Simulation summary

Q: What does r2SCAN give for GaAlPAs (space group R3m) (-2% strain applied along the [0001] axis)?
A: The cell parameter a is 3.951 Å, the c is 18.89 Å, the crystallographic density D_x is 3.951 g/cm³, the average nearest-neighbour interatomic distance is 2.374 Å, the shortest center-to-vertex distance in the As coordination polyhedron is 2.419 Å and the longest center-to-vertex distance in the As coordination polyhedron is 2.427 Å.

Q: What does HSE06 give for BaSrAl4S4Se4 (space group C222) (at 4 GPa)?
A: The cell parameter a is 5.983 Å, the b is 10.60 Å, the c is 10.62 Å, the crystallographic density D_x is 3.830 g/cm³ and the average nearest-neighbour interatomic distance is 2.397 Å.

Q: What does r2SCAN give for K₃Sc₃Se₂STe₃ (space group Cm) (+1.6% strain applied along the [100] axis)?
A: The cell parameter a is 7.234 Å, the b is 12.28 Å, the c is 8.148 Å, the crystallographic density D_x is 3.955 g/cm³, the average nearest-neighbour interatomic distance is 2.893 Å and the shortest center-to-vertex distance in the Sc coordination polyhedron is 2.652 Å.

Task: estimate the r2SCAN result for YCuMnGe2 (space group I-4m2) (+0.75% uniaxial strain along [110]).
Answer: cell parameter a 4.065 Å, c 10.59 Å, crystallographic density D_x 6.692 g/cm³, average nearest-neighbour interatomic distance 2.601 Å, shortest center-to-vertex distance in the Y coordination polyhedron 3.119 Å and longest center-to-vertex distance in the Y coordination polyhedron 3.338 Å

Q: What does r2SCAN give for Al₂SSe₂ (space group Cc) (+1% (010) biaxial strain)?
A: The cell parameter a is 11.77 Å, the b is 6.606 Å, the c is 7.435 Å, the crystallographic density D_x is 3.278 g/cm³, the average nearest-neighbour interatomic distance is 2.285 Å and the shortest center-to-vertex distance in the Se coordination polyhedron is 2.428 Å.

Q: What does r2SCAN give for TiNbCoSi₂ (space group I4̄m2) (7.5 GPa)?
A: The cell parameter a is 3.659 Å, the c is 10.89 Å, the crystallographic density D_x is 5.830 g/cm³, the average nearest-neighbour interatomic distance is 2.426 Å, the shortest center-to-vertex distance in the Nb coordination polyhedron is 2.439 Å and the longest center-to-vertex distance in the Nb coordination polyhedron is 2.587 Å.

Experiment gives ZrSe3 (monoclinic quasi-1D ZrSe3, P21/m) a = 5.415, b = 3.753 Å (300 K, powder XRD, on the paper's own axes).
Q: What does r2SCAN+D3(BJ) give for zirconium triselenide (space group P2₁/m) (-1% strain applied along the [010] axis)?
A: The cell parameter a is 5.436 Å, the b is 3.721 Å, the c is 9.507 Å, the crystallographic density D_x is 5.714 g/cm³, the average nearest-neighbour interatomic distance is 2.536 Å and the shortest center-to-vertex distance in the Se coordination polyhedron is 2.346 Å.

Task: estimate the r2SCAN result for ZnIn₂TiO₆ (space group R3) (-4.5% strain applied along the [0001] axis).
Answer: cell parameter a 5.361 Å, c 13.56 Å, crystallographic density D_x 6.478 g/cm³, average nearest-neighbour interatomic distance 1.974 Å, shortest center-to-vertex distance in the Zn coordination polyhedron 1.989 Å and longest center-to-vertex distance in the Zn coordination polyhedron 1.989 Å